Computed values

Experimentally, unstrained Pb2FeTaO6 (alloy, R3m) has an ordered moment of 3.08 μB (for Fe, 10 K, neutron powder diffraction). When Pb2FeTaO6 (Pmm2) (+1% biaxial strain in the (010) plane) is calculated with DFT (PBEsol) (remark: not the ground state), the DOS within ~0.2 eV of EF is 0.211 states/eV per atom, the spin polarization around the Fermi energy is -54.15 % and the maximum atom-resolved spin moment is 3.604 Bohr magnetons.